Simulation summary

CdZn3SeTe3 (Amm2), -0.5% biaxial strain in the (010) plane
functional: PET-OMAD-S (machine-learned potential)
volume: 28 Å³/atom

Ta2Zr2CN (P3m1, no. 156)
functional: r2SCAN+SOC
volume: 15 Å³/atom

ordered SrBr0.75Cl1.25 (Pm, no. 6)
functional: DFT (PBEsol)
volume: 31 Å³/atom

LiSbS (P21/m, no. 11)
functional: rVV10
volume: 24 Å³/atom

B2NP (I-42d, no. 122), biaxially strained by -2.4% in the (001) plane
functional: DFT (r2SCAN)
volume: 8 Å³/atom

LaCu2Al (R-3m, no. 166)
functional: DFT (r2SCAN)
volume: 20 Å³/atom

InP, biaxially strained by -0.75% in the (110) plane
functional: Vashishta (force field)
volume: 25 Å³/atom
experimental value: unstrained InP (F-43m): volume = 25.03 Å³/atom (diffraction)

BaCuP (P-6m2, no. 187)
functional: vdW-DF2
volume: 26 Å³/atom

TaMo2N3 (R32, no. 155)
functional: optB88-vdW
volume: 10 Å³/atom

SrMg2Sb2 (P-3m1, no. 164)
functional: hybrid DFT (HSE06)
volume: 30 Å³/atom
experimental value: volume = 29.96 Å³/atom (diffraction)

Sr5S4Se (C2/m)
functional: PET-OMat-S (machine-learned potential)
volume: 29 Å³/atom

HfVC (Pmn21, no. 31)
functional: DFT (PBEsol)
volume: 13 Å³/atom

Pd3PtAl8 (Pm-3m, no. 221)
functional: SCAN+rVV10
volume: 17 Å³/atom

RbBeCl3 (Cmc21, no. 36)
functional: PET-OMat-S (machine-learned potential)
volume: 29 Å³/atom

NiWO4 (P2/c, no. 13), biaxially strained by +1.5% in the (100) plane
functional: vdW-DF2
remark: not the ground state
volume: 12 Å³/atom
experimental value: unstrained NiWO4 (P2/c): volume = 10.65 Å³/atom (diffraction)

Y6LuScO2 (Fm-3m, no. 225)
functional: LAK
volume: 25 Å³/atom

CdGaAsS (R3m, no. 160)
functional: hybrid DFT (HSE06)
volume: 24 Å³/atom

BaCu2P2 (I4/mmm, no. 139)
functional: PET-OMAD-S (machine-learned potential)
volume: 18 Å³/atom

ordered Ga0.8Al0.2N (R3m, no. 160)
functional: GFN1-xTB (tight binding)
volume: 13 Å³/atom

TiTa2C2 (Immm, no. 71)
functional: DFT (PBEsol)
remark: doubtful: it relaxed to a cell whose proportions differ from the given one's by over 8%
volume: 12 Å³/atom

W2N (Pmmn, no. 59)
functional: r2SCAN+SOC
volume: 12 Å³/atom

Nb2GeC MAX phase
functional: PET-OMat-S (machine-learned potential)
volume: 15 Å³/atom

BaZnGa3 (I4mm, no. 107)
functional: r2SCAN+SOC
volume: 22 Å³/atom

Y2C electride (R-3m), -0.8% biaxial strain in the (0001) plane
functional: BEEF-vdW
volume: 23 Å³/atom
experimental value: unstrained Y2C (R-3m): volume = 22.71 Å³/atom (diffraction)

TiAu2 (I4/mmm, no. 139)
functional: DFT (PBEsol)
volume: 16 Å³/atom
experimental value: volume = 16.74 Å³/atom (diffraction)

YBrCl2 (P1, no. 1)
functional: HSE06+D3
volume: 33 Å³/atom

HfAu4 (I4/m, no. 87)
functional: DFT (r2SCAN)
volume: 18 Å³/atom

ordered Y2Mg0.5Zn0.5 (P4/mmm, no. 123)
functional: DFT (PBEsol)
volume: 27 Å³/atom

TiSTe (P-3m1, no. 164)
functional: optB88-vdW
volume: 23 Å³/atom

SrCa3Te2S2 (Cmmm, no. 65), biaxially strained by -1.5% in the (001) plane
functional: DFT (PBEsol)
volume: 28 Å³/atom

TiTe2 (P63/mmc)
functional: rVV10
volume: 28 Å³/atom
experimental value: TiTe2 (P-3m1): volume = 26.76 Å³/atom (diffraction)

Li2GeSSe2 (Cmc21, no. 36)
functional: DFT (r2SCAN)
volume: 23 Å³/atom